Computed values

GaVAs₂I₂ (space group Cm)
functional: PBE+D3(BJ)
volume: 25.6 Å³/atom

CaZn₃O₄ (space group I4̄2m), uniaxial [100] strain of -0.5%
functional: r2SCAN
volume: 13.0 Å³/atom

Y2SrTiO6 (space group R32), at 4 GPa
functional: MACE-MPA-0 (machine-learned potential)
volume: 14.7 Å³/atom

Fe₃Co₃Ni₄ (space group P4mm), uniaxial [001] strain of +2%
functional: SevenNet-0 (machine-learned potential)
volume: 11.0 Å³/atom

Mn₄CoC₂P (space group I4/mcm)
functional: PBE
volume: 9.1 Å³/atom

moissanite-6H (silicon carbide)
functional: PBEsol
volume: 10.3 Å³/atom
experimental value: volume = 10.36 Å³/atom (6-layer polytype, diffraction)

trigonal tellurium
functional: LDA
volume: 32.1 Å³/atom
experimental value: volume = 33.94 Å³/atom (diffraction)

HfZrCN (space group P3m1), +1.2% uniaxial strain along [1-100]
functional: PET-OMat-S (machine-learned potential)
volume: 12.5 Å³/atom

SnSi₂O₆ (space group C2), under an applied pressure of 6 GPa
functional: PET-OMat-S (machine-learned potential)
volume: 12.7 Å³/atom

ordered In₁.₅Ga₀.₅O₃ (space group R3), -2.4% biaxial strain parallel to (0001)
functional: MACE-MPA-0 (machine-learned potential)
volume: 12.0 Å³/atom

KAl₂Ga (space group F4̄3m)
functional: PBEsol
volume: 21.3 Å³/atom

TiTaSi₂ (space group P6̄m2)
functional: PBE
volume: 15.5 Å³/atom

Sn₄SSe₂Te (space group Pmm2), +1% biaxial strain parallel to (001)
functional: PET-MAD-S 1.6 (machine-learned potential)
volume: 29.3 Å³/atom

PtPd₂Ni₅Si₈ (space group Pm), -1.5% biaxial strain parallel to (100)
functional: PET-OMat-S (machine-learned potential)
volume: 13.1 Å³/atom

InSbSTe₂ (space group Pm)
functional: MACE-MPA-0 (machine-learned potential)
volume: 31.5 Å³/atom

CuWO4 (space group P-1), +3% biaxial strain in the (010) plane
functional: PBE
volume: 12.4 Å³/atom
experimental value: unstrained CuWO4 (P-1): volume = 11.10 Å³/atom (diffraction)